DFT results

Q: What does PBEsol give for orthorhombic SiO2 [Ima2] (+2.25% biaxial strain parallel to (100), zero out-of-plane strain)?
A: The computed lowest direct bandgap is 5.666 eV.
Measurements on unstrained SiO2 (P42/mnm) find an optical gap of 8.75 eV (single crystal, 290 K, optical absorption threshold).

Task: estimate the PBEsol result for trigonal Ba3HfSn2O9 [P-3m1] (remark: doubtful).
Answer: direction-averaged hole mass m_h (harmonic mean) 1.040 m_e

Task: estimate the PBEsol result for monoclinic GeSi2N4 [P21/m] ((001) plane strained biaxially by -1%).
Answer: atomic volume 11 Å^3/atom

Task: estimate the PBE result for orthorhombic Ge3Si3N8 [Imm2] (-1.5% uniaxial strain parallel to [100]).
Answer: longest Ge bond length in the first coordination shell 2.022 Å and average Poisson strain 0.255 %

Task: estimate the PBEsol+D3 result for trigonal Te [P3221] (+0.8% uniaxial strain along [11-20]).
Answer: strain-induced change in total energy 0.331 meV per atom and longitudinal stress in uniaxial tension (+) or compression (−) 0.387 GPa

Task: estimate the PBEsol result for rhombohedral CdSiPSb [R3m].
Answer: ΔH_f 0.2 eV/atom

Task: estimate the LDA result for alpha-PbO [P4/nmm] (remark: without LO-TO splitting).
Answer: highest optical phonon frequency at Γ 444 cm⁻¹

Q: What does PBE give for cubic SrRuO3 [Pm-3m] (using the SrNbO3 cell parameters)?
A: The net magnetization is 0.5 Bohr magnetons per atom.
In the lab, SrRuO3 (Pnma) shows a net moment of 0.324 μB/atom (roughly, extrapolated to 0 K, by SQUID magnetometry, on a single crystal).